zeta-Nb2O5: theory against experiment

Volume. Measurements give 11.91 Å³/atom (diffraction). Calculations give 12.37 Å³/atom with PET-OMat-S+D3(BJ) (machine-learned potential), 12.12 Å³/atom with rev-vdW-DF2, 12 Å³/atom with PBEsol, 12.89 Å³/atom with BLYP, 12.09 Å³/atom with PBE+D3(BJ), 12.04 Å³/atom with HSE06, 11.62 Å³/atom with LDA, 12.32 Å³/atom with SevenNet-0+D3(BJ) (machine-learned potential), 12.46 Å³/atom with MACE-MPA-0+D3(BJ) (machine-learned potential), 12.73 Å³/atom with SevenNet-0 (machine-learned potential), 12.74 Å³/atom with PET-OMat-S (machine-learned potential), 12.07 Å³/atom with r²SCAN, 12.03 Å³/atom with PET-OMAD-S (machine-learned potential) and 12.44 Å³/atom with PBE.

Highest zone-center phonon (calculated without LO-TO splitting). Measurements give 935 cm⁻¹ (B, 298 K). Calculations give 922 cm⁻¹ with PBEsol, 936 cm⁻¹ with r²SCAN, 889.1 cm⁻¹ with MACE-MPA-0 (machine-learned potential), 966 cm⁻¹ with HSE06 and 956 cm⁻¹ with r2SCANh.

Density. In the lab it is 5.29 g/cm³ (B, X-ray). Calculations give 5.24 g/cm³ with HSE06, 5.27 g/cm³ with r2SCANh, 5.067 g/cm³ with PBE, 5.213 g/cm³ with PBE+D3(BJ), 5.254 g/cm³ with PBEsol, 5.2 g/cm³ with rev-vdW-DF2, 5.3 g/cm³ with r2SCAN+rVV10 and 5.22 g/cm³ with r²SCAN.